| Crystal | Symmetry | Case | Functional | Remark | Result | experiment |
|---|---|---|---|---|---|---|
| Zn2SSe | R3m | (11-20) surface, 5.9 Å film | HSE06@PBE | - | ionization potential 6.6 eV | - |
| rhombohedral Bi1 Sb1 Te3 | R3m | 2D slab, 3 layers thick | r2SCAN+rVV10 | doubtful | ionization potential 4.7 eV | - |
| Mo3SSe4Te | Cm | - | PET-OMat-S+D3(BJ) (machine-learned potential) | - | lowest ω_opt(Γ) (< 0 if imaginary) 83.00 cm⁻¹ | - |
| orthorhombic Ge2 Si5 Sn5 | Pmm2 | Si-site As (site 4 of 5), on 1 of 10 sublattice sites | PET-MAD-S 1.6 (machine-learned potential) | - | substitution energy E_sub 0.0 eV | - |
| O2 Ti1 | - | slab cut parallel to the (100) plane, about 14 Å thick, with selenium in place of the outermost oxygen | LDA | - | density of states N(E) averaged over approximately EF ± 0.2 eV 0.303 states/eV per atom | - |
| orthorhombic Au6 Hf1 In6 Zr3 | Fmm2 | neutral In vacancy (next to 6 Au, 1 Hf, 2 In and 3 Zr), 32-site supercell, all Δμ = 0 relative to the elemental phases | revPBE | doubtful: it includes the strain energy of another functional's geometry | formation enthalpy 1.6 eV | - |
| NbNiAl2 | I-4m2 | Zn substituting for Al (site 1 of 2), 1 in 18 | PBE | - | density of states N(E) averaged over approximately EF ± 0.4 eV 0.806 states/eV per atom | - |
| cubic TiC (001) surface | - | 8.6 Å thick layer | WC | - | work function Φ 4.5 eV | work function = 3.8 eV ((001) face, experiment quoted from Oshima et al.) |
| trigonal Cd1 Ga2 O6 Sn1 | P-3m1 | neutral O vacancy (next to 3 Sn), 30 atoms/cell | PBEsol | - | mean radial displacement of the defect's first coordination shell (positive outward) 0.133 Å; max. displacement of host atoms 0.656 Å | - |
| monoclinic O8 Ti1 V3 | P2/m | O-site P (site 3 of 4), P doping level: 6.25% | HSE06 | - | net spin magnetic moment per cell 11 μB; largest single-site spin moment (m_max) 1.583 μB | - |
| monoclinic Sb4 Se1 Te5 (010) surface | C2/m | 6.3 Å thick layer | HSE06 | doubtful: the step to a band edge, which was taken from another method's bands, may not hold here | CBM depth below vacuum 4.8 eV | - |
| orthorhombic Ge1 Si3 | Pmm2 | neutral interstitial Si, +1% biaxial strain in the (100) plane (cubic {110}), 32-atom supercell, Si-rich conditions | RPBE | doubtful: it includes the strain energy of another functional's geometry | formation enthalpy 4.1 eV | - |
| trigonal C2 Si1 Ti1 | P3m1 | C-site As (next to 1 Si and 3 Ti), (0001) biaxial strain ε∥ = -1.5% (ordered-cell indexing), 1 of 16 sublattice sites | LDA | doubtful | net spin magnetic moment per cell 0.420 μB; largest single-site spin moment (m_max) 0.042 μB | - |
| rhombohedral Li2 Nb1 O6 Ta1 | R3 | - | PBEsol | - | cell volume per atom 11 Å^3/atom | - |
| tetragonal H1 Li1 O1 | P4/nmm | 2D slab, 2 layers thick | PBE+D3(BJ) | - | calculated band-gap energy 3.9 eV | - |
| Co | - | slab cut parallel to the (111) plane, about 10 Å thick, with platinum in place of the outermost cobalt | LDA | - | magnetic moment per atom 1.1 μ_B/atom | - |
| CdZnO2 | R3m | (11-20) surface, 6.9 Å film | r2SCAN | - | ionization potential 5.8 eV | - |
| orthorhombic C1 Si7 | Amm2 | neutral O at an interstitial site, 32 atoms/cell | r2SCAN | - | density of states N(E) averaged over approximately EF ± 0.4 eV 0.073 states/eV per atom | - |
| TiV3Al2C2 | P3m1 | (11-20) surface, 4.4 Å film | r2SCAN | - | density of states N(E) averaged over approximately EF ± 0.2 eV 0.446 states/eV per atom | - |
| orthorhombic Ag3 Al2 Ni3 | Pmm2 | Al-site Cd (site 1 of 2), Cd doping level: 12.5% | PBEsol | - | density of states N(E) averaged over approximately EF ± 0.4 eV 0.621 states/eV per atom | - |
| monoclinic As4 S3 Se3 | Cm | - | PBE+D3(BJ) | - | a 13.06 Å; unit-cell edge length b 3.663 Å; cell length c 9.110 Å; volumetric mass density 4.849 g/cc; avg. NN distance rNN 2.454 Å; lattice angle β of the conventional cell 95.90 deg | As4 S3 Se3 (amorphous): density = 3.92 g/cm³ |
| monoclinic In3 N6 Sc2 Y1 | C2/m | - | r2SCAN | doubtful | orientationally averaged effective hole mass (harmonic average) 0.690 m0 | - |
| rhombohedral Cd4 Se1 Te3 | R3m | - | PBEsol | - | a 4.523 Å; cell length c 44.25 Å | - |
| orthorhombic Ge4 Ta1 W1 (100) surface | Cmmm | 9.4 Å thick layer | PBEsol | - | work function Φ 4.3 eV | - |